First-principles data

r2SCAN+U gives NiMn(BO3)2 (No. 148) a net magnetic moment of 0.10 μB/atom. r2SCAN+rVV10 predicts that Zn3SiP2Se2 (No. 115) has a net magnetic moment of 0.00 μB/atom. r2SCAN gives V4Mo (No. 166) (remark: the magnetic order is undecided) a net magnetic moment of 0.00 μB/atom. r2SCAN gives SrLaO2 (No. 141) a net magnetic moment of 0.00 μB/atom. r2SCAN+U predicts that Sr4Ni3O9 (No. 150) (remark: the magnetic order is undecided) has a net magnetic moment of 0.04 μB/atom. r2SCAN gives Hf2SiN4 (No. 227) a net magnetic moment of 0.00 μB/atom. r2SCAN predicts that TlMnO2 (No. 2) has a net magnetic moment of 0.00 μB/atom. r2SCAN predicts that Mg2AlB6 (No. 191) has a net magnetic moment of 0.00 μB/atom. r2SCAN+U predicts that Zn3FeB6O13 (Cm) (remark: the magnetic order is undecided) has a net magnetic moment of 0.17 μB/atom. r2SCAN gives MgHgSb2 (P21/c) a net magnetic moment of 0.00 μB/atom. r2SCAN gives Ta6AlSn (No. 200) a net magnetic moment of 0.00 μB/atom. r2SCAN predicts that ZnGa5Al6Nb3O24 (No. 8) has a net magnetic moment of 0.00 μB/atom. r2SCAN predicts that Mg2ZnAs2 (No. 142) has a net magnetic moment of 0.00 μB/atom. r2SCANh predicts that NaNbO3 (No. 167) has a net magnetic moment of 0.00 μB/atom. HSE06 gives AgThNb2O3N3 (No. 146) a net magnetic moment of 0.00 μB/atom. r2SCAN predicts that SrCa3Al3Si5 (No. 156) has a net magnetic moment of 0.00 μB/atom. rev-vdW-DF2 gives BaMgSi (No. 129) a net magnetic moment of 0.00 μB/atom. r2SCAN predicts that Ac2Ti2O7 (No. 36) has a net magnetic moment of 0.00 μB/atom. In experiments on Co2TiSn (Fm-3m), the saturation moment per atom is 0.4925 μB (L2_1 Heusler, 5 K, SQUID magnetometry). r2SCAN predicts that L21 Co2TiSn has a net magnetic moment of 0.50 μB/atom. r2SCAN predicts that Rb3Ta3O6(BO3)2 (P-62m) has a net magnetic moment of 0.00 μB/atom. HSE06+D3 gives Al2TeS4 (No. 87) a net magnetic moment of 0.00 μB/atom. r2SCAN gives ScTe (No. 187) a net magnetic moment of 0.43 μB/atom. r2SCAN+rVV10 predicts that Li2TiSe3 (No. 12) has a net magnetic moment of 0.00 μB/atom. r2SCAN predicts that Co4GeB (Pnma) (remark: the magnetic order is undecided) has a net magnetic moment of 0.00 μB/atom.